Compound; Symmetry; Case; observed; Method; Cell volume per atom [A^3/atom]
anatase-type zirconia; I41/amd; -; ZrO2 (P21/c): volume 11.72 Å³/atom (diffraction); DFT-PBE; 14.6
orthorhombic ZnSnPAs; Pmm2; -0.5% strain applied along the [010] axis; -; rev-vdW-DF2; 24.8
trigonal Ge2SbGaTe5; P3m1; -; -; rVV10; 30.0
trigonal Li2SnN2; P-3m1; -; -; PET-OMat-S (machine-learned potential); 10.3
orthorhombic CuGaAsCl; I212121; -; -; PBE+D3(BJ); 21.9
tetragonal ordered PbZr0.5Ti0.5O3; P4/mmm; -; -; DFT-PBEsol; 13.2
breithauptite (nickel antimonide); -; -; volume 17.28 Å³/atom (diffraction); MACE-MPA-0 (machine-learned potential); 17.7
monoclinic In3Al2GaP3As3; Cm; -2% strain applied along the [001] axis; -; PET-OMat-S (machine-learned potential); 24.7